Simulation summary

[DFT-PBE] trigonal Pb₃S₂Se (P-3m1): average volume per atom = 28 Å³/atom
[DFT-PBE] hexagonal hafnium nitride HfN (P6₃/mmc), +3.6% uniaxial strain along [0001]: average volume per atom = 12 Å³/atom [lab value: unstrained HfN (Fm-3m): volume 11.53 Å³/atom (diffraction)]
[PET-MAD-S 1.6 (machine-learned potential)] trigonal cesium rubidium tin fluoride CsRbSnF₆ (P3m1): average volume per atom = 18 Å³/atom
[PET-OMat-S (machine-learned potential)] orthorhombic Pt-Ag-Pb compound PtAgPb (Imma): average volume per atom = 21 Å³/atom
[DFT-PBEsol] VSnS4 (Cmmm), at 6 GPa: average volume per atom = 19 Å³/atom
[MACE-MPA-0 (machine-learned potential)] Al2GaBAs4 (P-42m): average volume per atom = 21 Å³/atom
[DFT-PBE] orthorhombic sodium lanthanum hafnium oxide NaLaHf₂O₆ (Amm2), at 2 GPa: average volume per atom = 14 Å³/atom
[DFT-PBEsol] monoclinic gallium aluminum antimonide GaAl₂Sb₃ (Cm): average volume per atom = 29 Å³/atom
[MACE-MPA-0 (machine-learned potential)] CrVO3 (R3c): average volume per atom = 11 Å³/atom
[DFT-r2SCAN] rhombohedral Sb (R-3m): average volume per atom = 31 Å³/atom [lab value: volume 29.99 Å³/atom (78 K, diffraction)]
[rev-vdW-DF2] epsilon-CoSi: average volume per atom = 11 Å³/atom
[DFT-r2SCAN] zinc-blende CdS (F-43m): average volume per atom = 25 Å³/atom [lab value: volume 24.81 Å³/atom (diffraction)]
[MACE-MPA-0 (machine-learned potential)] monoclinic zirconium niobium molybdenum nitride ZrNbMoN₃ (P2₁/m), +1% uniaxial strain along [001] (remark: doubtful: it relaxed to a cell whose proportions differ from the given one's by over 8%): average volume per atom = 11 Å³/atom
[PET-OMat-S (machine-learned potential)] bcc Fe, +4.5% biaxial strain in the (111) plane: average volume per atom = 12 Å³/atom [lab value: unstrained Fe (Im-3m): volume 11.84 Å³/atom (diffraction)]
[DFT-PBE] wurtzite GaN (P6₃mc): average volume per atom = 12 Å³/atom [lab value: volume 11.52 Å³/atom (diffraction)]
[DFT-PBEsol] rhombohedral Li-Ag-In-Sn compound Li₄AgInSn₂ (R-3m): average volume per atom = 18 Å³/atom